Calculated properties

Formula; Space group; Case; Functional; Remark; Result; lab value
spinel Ge3N4; -; -1% strain applied along the [110] axis; DFT-HSE06; -; calculated smallest direct gap 3.234 eV; -
HfC; P6_3/mmc; initially NiAs-type; PET-MAD-S 1.6 (machine-learned potential); -; elastic Debye temperature 434.4 K; HfC (NaCl type, Fm-3m): Debye temperature 461 K (298 K, diffraction, X-ray Debye-Waller factors)
rutile TiO2; P42/mnm; -; DFT (LDA); doubtful; electron effective mass 0.78 m_e; TiO2 (anatase, I41/amd): electron mass 1 m_e (approximate)
Co4GeSi3; R3; -; DFT-PBEsol; -; volume 11.0 Å³/atom; -
HfGeSi2O8; Pmmm; -; DFT-PBEsol; -; bulk modulus 249 GPa; -
Sr2PdO3; Immm; +1.5% biaxial strain parallel to (100); DFT-PBE; -; volume 15.9 Å³/atom; unstrained Sr2PdO3 (Immm): volume 15.05 Å³/atom (diffraction)
Sc3AlN4; Pm; +1% strain applied along the [100] axis; DFT-PBE; -; "lattice constant a 4.569 Å; lattice constant b 3.569 Å; lattice constant c 6.305 Å; density 3.519 g/cm³; mean distance to the nearest neighbour 2.037 Å; shortest distance from Sc to its first shell of neighbours 2.055 Å"; -
MgCd2ZnTe4; Cm; -1% biaxial strain in the (001) plane; PET-OMAD-S (machine-learned potential); -; "energy relative to the unstrained cell 1.068 meV/atom; mean in-plane stress, positive in tension -0.532 GPa"; -
FeB-type TiSi; -; +1.6% biaxial strain parallel to (010); DFT-PBEsol; -; "longest distance from Si to its first shell of neighbours 2.787 Å; strain normal to the (010) plane -1.118 %"; -
SnSe2; -; sheet, +6% biaxial strain in its plane; DFT-PBEsol; -; "energy relative to the unstrained cell 63.13 meV/atom; mean in-plane stress, positive in tension 3.585 N/m"; -
Cd4Zn2Se3Te3; Cm; -1.2% uniaxial strain along [010]; DFT-PBE; -; electron effective mass 0.06 m_e; -
BiSbSeTe2; C2/m; -3% biaxial strain parallel to (100); PBE+D3(BJ); -; "energy relative to the unstrained cell 13.86 meV/atom; mean in-plane stress, positive in tension -2.416 GPa"; -
La2Ti2O7 pyrochlore; -; +1.5% uniaxial deformation along [110], cell otherwise fixed; DFT-r2SCAN; -; calculated band gap 3.22 eV; unstrained La2Ti2O7 (monoclinic perovskite, P21): band gap 3.8 eV
BaCdPF; P4/nmm; -; MACE-MPA-0 (machine-learned potential); -; volume 23.3 Å³/atom; -
TiMo3Co8; P-4m2; -; DFT-PBEsol; -; "density of states within about 0.4 eV of the Fermi level 1.591 states/eV per atom; spin polarisation near the Fermi level -11.02 %; largest spin moment on one atom 0.500 μB"; -
Fe6PtNi5; P4/mmm; -; DFT-PBE; -; "density of states within about 0.4 eV of the Fermi level 0.789 states/eV per atom; spin polarisation near the Fermi level -50.95 %; largest spin moment on one atom 2.709 μB"; -